* Sb₂SSeTe (space group R3m), (0001)-plane biaxial strain: -2.25%: PBE+D3(BJ) min. optical phonon freq. at Γ (imag. as negative) 49.73 1/cm
* CaZnSeTe (space group P3m1): GGA-PBEsol min. optical phonon freq. at Γ (imag. as negative) 31.21 1/cm, ⟨ε$_∞$⟩ 6.265, directionally averaged long-wavelength refractive index 2.503
* Ca$_3$SiSe (space group Imma), -3% biaxial strain in the (001) plane: r²SCAN min. optical phonon freq. at Γ (imag. as negative) -68.75 1/cm
* Zn$_3$S$_2$Se (space group P3m1), -2.4% biaxial strain in the (11-20) plane: GGA-PBE min. optical phonon freq. at Γ (imag. as negative) 51.70 1/cm, ⟨ε$_∞$⟩ 6.367, directionally averaged long-wavelength refractive index 2.523
* Al$_4$PSb$_3$ (space group Pmm2), +2% biaxial strain in the (001) plane: GGA-PBEsol min. optical phonon freq. at Γ (imag. as negative) 59.88 1/cm
* Sr$_2$AuC (space group Cmcm): PET-MAD-S 1.6 (machine-learned potential) (remark: doubtful: it relaxed to a cell whose proportions differ from the given one's by over 8%) min. optical phonon freq. at Γ (imag. as negative) 26.96 1/cm
* hcp Au (space group P63/mmc): GGA-PBE min. optical phonon freq. at Γ (imag. as negative) 39.82 1/cm
* Mg$_3$ZnO$_4$ (space group Pm$\bar{3}$m), at 10 GPa: r²SCAN min. optical phonon freq. at Γ (imag. as negative) 201.6 1/cm, ⟨ε$_∞$⟩ 3.371
* Li$_2$CdGe (space group Fm$\bar{3}$m): GGA-PBEsol min. optical phonon freq. at Γ (imag. as negative) 93.90 1/cm
* SrSn$_2$As$_2$ (space group R$\bar{3}$m), -0.8% biaxial strain in the (0001) plane: revPBE+D3(BJ) min. optical phonon freq. at Γ (imag. as negative) 71.38 1/cm
* BaGa$_2$SnO$_6$ (space group R32): PET-OMat-S (machine-learned potential) min. optical phonon freq. at Γ (imag. as negative) -231.6 1/cm
* lead zirconate titanate 50/50 (Pb$_2$ZrTiO$_6$) (space group R3m): GGA-PBEsol min. optical phonon freq. at Γ (imag. as negative) -67.25 1/cm, ⟨ε$_∞$⟩ 6.915, directionally averaged long-wavelength refractive index 2.630, optical anisotropy Δn (n$_e$ − n$_o$) -0.095; vs experiment: PbZr0.5Ti0.5O3 (alloy, P4mm): refractive index 2.54 (film, ellipsometry at 633 nm); PbZr0.5Ti0.5O3 (perovskite, P4mm): electronic permittivity 5.64 (film, spectroscopic ellipsometry)
* AgAlSSe (space group R3m), -1.5% biaxial strain in the (0001) plane: GGA-PBE min. optical phonon freq. at Γ (imag. as negative) 43.47 1/cm
* Nb$_4$CAs$_3$ (space group P3m1): PET-MAD-S 1.6 (machine-learned potential) min. optical phonon freq. at Γ (imag. as negative) 48.96 1/cm
* moly disulfide (MoS$_2$), two-dimensional crystal, -0.8% uniaxial strain in its plane, at right angles to a shortest lattice vector: LDA min. optical phonon freq. at Γ (imag. as negative) 290.1 1/cm
* ZnIn2Te4 (space group I-4), at 6 GPa: GGA-PBEsol min. optical phonon freq. at Γ (imag. as negative) 40.86 1/cm
* CsKTeCl6 (space group F-43m): GGA-PBE min. optical phonon freq. at Γ (imag. as negative) -27.99 1/cm
* 3C-carborundum (space group F$\bar{4}$3m), +1.5% uniaxial strain along [110]: SevenNet-l3i5 (machine-learned potential) min. optical phonon freq. at Γ (imag. as negative) 680.4 1/cm
* cubic Ag2O (space group Pn-3m), +1.2% shear strain between [001] and [110]: r²SCAN min. optical phonon freq. at Γ (imag. as negative) 44.72 1/cm
* AuAg$_4$ (space group Ccce): MACE-MPA-0 (machine-learned potential) min. optical phonon freq. at Γ (imag. as negative) -34.43 1/cm
* Hf$_2$TiS$_3$Se$_3$, two-dimensional crystal, +3% biaxial strain in its plane: GGA-PBE min. optical phonon freq. at Γ (imag. as negative) 42.69 1/cm
* 2H-tungsten(IV) sulfide: optB88-vdW min. optical phonon freq. at Γ (imag. as negative) 25.51 1/cm
* Ag$_5$CuSn$_2$ (space group Pm): PET-OMat-S (machine-learned potential) min. optical phonon freq. at Γ (imag. as negative) 33.60 1/cm
* hexagonal close-packed columbium: SevenNet-0 (machine-learned potential) min. optical phonon freq. at Γ (imag. as negative) 58.40 1/cm
* Mg$_2$SSe (space group R$\bar{3}$m), -2.4% biaxial strain in the (11-20) plane: PBEsol+D3(BJ) min. optical phonon freq. at Γ (imag. as negative) 155.3 1/cm
* boron nitride (BN) (space group P$\bar{6}$m2), at 1.5 GPa: LDA min. optical phonon freq. at Γ (imag. as negative) 66.42 1/cm
* cubic strontium titanium trioxide (space group Pm$\bar{3}$m), +0.5% biaxial strain in the (001) plane: GGA-PBE min. optical phonon freq. at Γ (imag. as negative) -158.9 1/cm, ⟨ε$_∞$⟩ 6.351; vs experiment: unstrained SrTiO3 (Pm-3m): electronic permittivity 5.8 (powder, infrared reflectivity fit)
* trigonal tellurium (space group P3$_2$21), -2.25% biaxial strain in the (0001) plane, other dimensions held: PBE+D3(BJ) min. optical phonon freq. at Γ (imag. as negative) 80.64 1/cm
* Te$_2$SnO$_6$ (space group P2$_1$/c): MACE-MPA-0 (machine-learned potential) min. optical phonon freq. at Γ (imag. as negative) 48.00 1/cm
* CuSbOS (space group R3m), at 8 GPa: GGA-PBE min. optical phonon freq. at Γ (imag. as negative) 71.98 1/cm, ⟨ε$_∞$⟩ 11.51, directionally averaged long-wavelength refractive index 3.393
* As (space group Cmce), at 0.5 GPa: LDA min. optical phonon freq. at Γ (imag. as negative) 16.52 1/cm
* Hf$_3$Si$_3$N$_8$ (space group R3): SevenNet-l3i5 (machine-learned potential) min. optical phonon freq. at Γ (imag. as negative) 81.51 1/cm